With PBEsol, we obtain for CdCuO₂ in P4̄m2, #115 a volumetric mass density of 7.357 g cm⁻³, a mean NN distance of 2.020 Å, a unit-cell edge length a of 3.797 Å, a lattice parameter c of 3.256 Å and an average distance from the Cu site to its 4 nearest neighbors of 1.928 Å.

Calculations on GdYAs₂ in R3̄m, #166 with PBE yield a volumetric mass density of 6.536 g cm⁻³, a mean NN distance of 2.926 Å, a unit-cell edge length a of 4.144 Å, a lattice parameter c of 20.30 Å and an average distance from the As site to its 6 nearest neighbors of 2.930 Å.

Calculations on Sr₃Hf₂TaO₉ in P3̄m1, #164 with PBEsol yield a volumetric mass density of 7.754 g cm⁻³, a mean NN distance of 2.188 Å, a unit-cell edge length a of 5.759 Å, a lattice parameter c of 7.045 Å and an average distance from the Ta site to its 6 nearest neighbors of 2.001 Å.

With rev-vdW-DF2, we obtain for ordered MoSe₀.₇₅Te₁.₂₅ in P3m1, #156 a volumetric mass density of 7.444 g cm⁻³, a mean NN distance of 2.641 Å, a unit-cell edge length a of 3.447 Å and an average distance from the Mo site to its 6 nearest neighbors of 2.662 Å.

Calculations on NbSTe in P6̄m2, #187 with r2SCAN+D3(BJ) yield a volumetric mass density of 6.148 g cm⁻³, a mean NN distance of 2.639 Å, a unit-cell edge length a of 3.463 Å, a lattice parameter c of 13.14 Å and an average distance from the Nb site to its 6 nearest neighbors of 2.639 Å.

With r²SCAN, we obtain for ordered W₀.₅Mo₀.₅Se₃ in P4/mmm, #123 a volumetric mass density of 5.262 g cm⁻³, a mean NN distance of 2.453 Å, a unit-cell edge length a of 4.915 Å, a lattice parameter c of 9.843 Å and an average distance from the Se site to its 2 nearest neighbors of 2.459 Å.

Calculations on Sr₂TiMnO₆ in P4/mmm, #123 (P4/mmm site ordering, fraction of unlike pairs = 33%) with LDA yield a volumetric mass density of 5.640 g cm⁻³ and a mean NN distance of 2.038 Å.

With PBEsol, we obtain for Rb₂MnHgF₆ in Fm3̄m, #225 a volumetric mass density of 5.361 g cm⁻³, a mean NN distance of 2.263 Å, a unit-cell edge length a of 8.749 Å and an average distance from the Mn site to its 6 nearest neighbors of 2.010 Å.

With PBEsol, we obtain for LiCaHGeO₄ in P2₁, #4 a volumetric mass density of 3.386 g cm⁻³, a mean NN distance of 1.631 Å, a unit-cell edge length a of 5.418 Å, a length of lattice vector b of 6.677 Å, a lattice parameter c of 5.422 Å and a lattice angle β of the conventional cell of 112.6 °.

Calculations on RuPtAgAl in P4₂/mmc, #131 with PBEsol yield a volumetric mass density of 12.23 g cm⁻³ and a mean NN distance of 2.684 Å.

Calculations on CdTe with PBEsol yield a volumetric mass density of 5.798 g cm⁻³, a mean NN distance of 2.816 Å, a unit-cell edge length a of 6.503 Å and an average distance from the Cd site to its 4 nearest neighbors of 2.816 Å. Experimentally, it has a density of 5.85 g/cm³ (300 K) and a = 6.486 Å (zinc blende).

With PBE, we obtain for CSnO₄ in P2₁, #4 a volumetric mass density of 4.513 g cm⁻³, a mean NN distance of 1.594 Å, a unit-cell edge length a of 4.973 Å, a length of lattice vector b of 4.089 Å, a lattice parameter c of 7.049 Å and a lattice angle β of the conventional cell of 90.95 °.

Calculations on Ta₂TiN₃ in P6̄, #174 with PBEsol yield a volumetric mass density of 11.50 g cm⁻³, a mean NN distance of 2.058 Å, a unit-cell edge length a of 5.136 Å, a lattice parameter c of 2.855 Å and an average distance from the Ti site to its 6 nearest neighbors of 2.124 Å.

Calculations on Ca₂AlSb in Amm2, #38 with PBEsol yield a volumetric mass density of 3.422 g cm⁻³, a mean NN distance of 2.983 Å, a unit-cell edge length a of 4.218 Å, a length of lattice vector b of 4.614 Å, a lattice parameter c of 11.41 Å and an average distance from the Al site to its 9 nearest neighbors of 3.153 Å.

Calculations on YNbAs2Cl2 in P-6m2 with PBE+D3(BJ) yield a volumetric mass density of 5.279 g cm⁻³, a mean NN distance of 2.748 Å, a unit-cell edge length a of 3.201 Å, a lattice parameter c of 14.27 Å and an average distance from the Y site to its 12 nearest neighbors of 3.078 Å.

With PBEsol, we obtain for TaVCN in R3m a volumetric mass density of 10.89 g cm⁻³, a mean NN distance of 2.100 Å, a unit-cell edge length a of 3.037 Å, a lattice parameter c of 14.77 Å and an average distance from the V site to its 6 nearest neighbors of 2.118 Å.